Simulation summary

| crystal | symmetry | measured | method | calculated band gap E_g [eV] |
|---|---|---|---|---|
| LuNi2B2C | I4/mmm, No. 139 | band gap 0 eV (a metal, no gap) | r²SCAN | 0.0 |